DFT results

r2SCAN+D4 run on RaAlO6I (space group P312, trigonal) (remark: without LO-TO splitting) finished: highest-frequency Γ mode without LO–TO splitting = 723 cm⁻¹
rev-vdW-DF2 run on A15 trivanadium silicide, +1.6% [111] uniaxial strain (remark: without LO-TO splitting) finished: highest-frequency Γ mode without LO–TO splitting = 354 cm⁻¹
PET-MAD-S 1.6 (machine-learned potential) run on Y3Sc2In2N7 (space group R-3m) (remark: without LO-TO splitting) finished: highest-frequency Γ mode without LO–TO splitting = 609 cm⁻¹
PET-OMat-S (machine-learned potential) run on LiZn2ScSe4 (space group I-42m, tetragonal), under 1.5 GPa pressure (remark: without LO-TO splitting) finished: highest-frequency Γ mode without LO–TO splitting = 358 cm⁻¹
HSE12s run on SrAgIn (space group Imm2) (remark: without LO-TO splitting) finished: highest-frequency Γ mode without LO–TO splitting = 131 cm⁻¹
HSE06+D3 run on BiTeF (space group P3m1, trigonal), -0.8% [11-20] uniaxial strain (remark: without LO-TO splitting) finished: highest-frequency Γ mode without LO–TO splitting = 176 cm⁻¹
DFT (PBEsol) run on NbVO5 (space group Ama2, orthorhombic), +3.6% biaxial strain in (001), no Poisson relaxation (remark: without LO-TO splitting) finished: highest-frequency Γ mode without LO–TO splitting = 998 cm⁻¹
r2SCAN meta-GGA run on magnesium metasilicate (space group Ibam, orthorhombic), +1.12% [001]/[010] shear strain (remark: without LO-TO splitting) finished: highest-frequency Γ mode without LO–TO splitting = 1123 cm⁻¹ [experimental value: unstrained MgSiO3 (R-3): highest zone-centre phonon = 802 cm⁻¹ (powder, 293 K, Raman spectroscopy)]